36H-SiC: calculated and measured properties

Volume
- calculated, r2SCAN+D4: 10.26 Å³/atom
- calculated, PBEsol: 10.33 Å³/atom
- calculated, PBEsol+D3(BJ): 10.18 Å³/atom
- calculated, HSE06: 10.28 Å³/atom
- calculated, Tersoff (force field): 10.08 Å³/atom
- calculated, r2SCAN: 10.33 Å³/atom
- calculated, EDIP (force field): 10.38 Å³/atom
- calculated, r2SCAN+D3(BJ): 10.23 Å³/atom
- calculated, PET-MAD-S 1.6+D3(BJ) (machine-learned potential): 10.24 Å³/atom
- calculated, GFN1-xTB (tight binding): 11.29 Å³/atom
- calculated, MEAM (force field): 10.35 Å³/atom
- calculated, PET-OMAD-S+D3(BJ) (machine-learned potential): 10.17 Å³/atom
- calculated, OFR2: 10.42 Å³/atom
- calculated, Vashishta (force field): 10.31 Å³/atom
- measured: 10.33 Å³/atom (diffraction)

Lattice constant c
- calculated, PBEsol: 90.64 Å
- calculated, HSE06: 90.47 Å
- measured: 90.65 Å (diffraction)

Lattice constant a
- calculated, HSE06: 3.074 Å
- calculated, PBEsol: 3.079 Å
- measured: 3.078 Å (diffraction)